When Mo₄IrRhCo₂ [P4/mmm] (periodic 1/1 multilayer) is calculated with PET-OMat-S (machine-learned potential), the volume per atom is 13.9 Å^3/atom.
When wolframite-type MnMoO₄ [P2/c] is calculated with PBEsol, the volume per atom is 10.9 Å^3/atom. In experiments on MnMoO4 (C2/m), the volume is 14.23 Å³/atom (diffraction).
When Hf₂CuPd [P2₁/m] (periodic 4/4 multilayer) is calculated with PBEsol, the volume per atom is 17.0 Å^3/atom.
When AgCu₂I₂Br₂ [Cmm2] (periodic 1/1 multilayer) is calculated with r2SCAN, the volume per atom is 29.7 Å^3/atom.
We ran r2SCAN on LaAg₂Pb₂ [I4/mmm] and found that its volume per atom is 26.5 Å^3/atom.
When InSnCu2 [P-6m2] (3 + 3 superlattice) is calculated with PBEsol, the volume per atom is 18.2 Å^3/atom.
We ran PBEsol on Co₄Ag [R-3m] and found that its volume per atom is 11.8 Å^3/atom.
We ran r2SCAN on AgAuZnGeTe₄ [P2] (periodic 2/2 multilayer) and found that its volume per atom is 30.2 Å^3/atom.
We ran GFN1-xTB (tight binding) on TiS [P-6m2] and found that its volume per atom is 15.7 Å^3/atom. Experimentally, TiS (R-3m) has a volume of 14.86 Å³/atom (diffraction).
We ran HISS on Cu₃FeS₄ [P-43m] and found that its volume per atom is 19.6 Å^3/atom.
We ran r2SCAN on ordered Ta₀.₅Nb₀.₅Mo₃ [P4/mmm] (periodic 2/2 multilayer) and found that its volume per atom is 16.2 Å^3/atom.
We ran PBEsol on PtSiGe [P4/mmm] (periodic 2/2 multilayer) and found that its volume per atom is 17.0 Å^3/atom.
When beta-MoB₂ is calculated with SevenNet-l3i5 (machine-learned potential), the volume per atom is 9.2 Å^3/atom. In the lab, MoB2 (P6/mmm) shows a volume of 8.36 Å³/atom (diffraction).
We ran PBEsol on LaScAl₄ [Pmma] (periodic 2/2 multilayer) and found that its volume per atom is 19.8 Å^3/atom.
When La₂AgAuIn₆ [P4mm] (periodic 1/1 multilayer) is calculated with r2SCAN, the volume per atom is 25.6 Å^3/atom.
When CaNiPdGeSi [P4/nmm] (periodic 1/1 multilayer) is calculated with HISS, the volume per atom is 16.4 Å^3/atom.
When SrMg₂Sn₂ [I4/mmm] is calculated with PBEsol, the volume per atom is 27.5 Å^3/atom.
We ran r2SCAN on NbTaAl [P6₃/mmc] and found that its volume per atom is 17.1 Å^3/atom.
We ran PET-OMat-S (machine-learned potential) on IrSnS [P21/c] and found that its volume per atom is 19.2 Å^3/atom.
When BaTaO₃ [Pm-3m] is calculated with PBEsol, the volume per atom is 13.5 Å^3/atom.
When ordered Hf₀.₅Ti₀.₅Cr₂ [Pmma] (periodic 2/2 multilayer) is calculated with PET-OMat-S (machine-learned potential), the volume per atom is 14.1 Å^3/atom.
We ran r2SCAN+rVV10 on ordered SnZn₀.₅Cd₀.₅Te₂ [P3m1] (periodic 2/2 multilayer) and found that its volume per atom is 34.7 Å^3/atom.
We ran HSE06 on Cr₂Rh [Fd-3m] and found that its volume per atom is 11.9 Å^3/atom.
We ran r2SCAN on TiRhCu [Cmcm] and found that its volume per atom is 13.7 Å^3/atom.
When La₂PdPtGe₄ [C2/m] (periodic 2/2 multilayer) is calculated with MACE-MPA-0 (machine-learned potential), the volume per atom is 21.5 Å^3/atom.
When InBiTeSe [R3m] (periodic 1/1 multilayer) is calculated with N12, the volume per atom is 30.8 Å^3/atom.
We ran PET-OMAD-S (machine-learned potential) on Ba₂MgCu₃P₄ [P-4m2] and found that its volume per atom is 18.5 Å^3/atom.
When rutile TiO2 [P42/mnm] is calculated with HSE06, the volume per atom is 10.3 Å^3/atom. Measurements on it find a volume of 10.39 Å³/atom (300 K, diffraction).
We ran PBEsol on YLuTa₂N₄ [P-3m1] (periodic 1/1 multilayer) and found that its volume per atom is 11.6 Å^3/atom.
We ran PET-OMat-S (machine-learned potential) on AgAuAl₂S₄ [P3m1] (periodic 3/3 multilayer) and found that its volume per atom is 18.6 Å^3/atom.
When TiPdSi [Pnma] is calculated with PET-OMat-S (machine-learned potential), the volume per atom is 14.9 Å^3/atom.
When IrPtAl₂ [Fm-3m] (periodic 1/1 multilayer) is calculated with PET-MAD-S 1.6 (machine-learned potential), the volume per atom is 14.0 Å^3/atom.